Computed values

strontium orthostannate (P4_2/ncm, #138), Cu_Sn, 1 in every 4 substituted | RS-DDH (remark: doubtful: the run may have ended in a false, metastable or unconverged electronic or spin state) | calculated widest gap near the Fermi level: 2.235 eV | calculated gap between filled and empty levels: 0.000 eV | net spin moment of the cell: 0.500 μB | largest spin moment on one atom: 0.300 μB; vs observed: undoped Sr2SnO4 (Cmce): optical gap 4.6 eV (roughly, at an unstated temperature, by optical absorption)
Bi2AgO3F (P2_1/m, #11), Ca_Ag, 1 in every 4 substituted | PBEsol | calculated widest gap near the Fermi level: 1.458 eV | calculated gap between filled and empty levels: 0.000 eV
InSnAgSe3 (Cmcm, #63) | DD-r2SCANH | calculated widest gap near the Fermi level: 1.254 eV | calculated gap between filled and empty levels: 1.254 eV
Mg5P8 (C2/m, #12), Ca_Mg (site 3 of 3), 1 in every 10 substituted | HISS | calculated widest gap near the Fermi level: 1.664 eV | calculated gap between filled and empty levels: 1.664 eV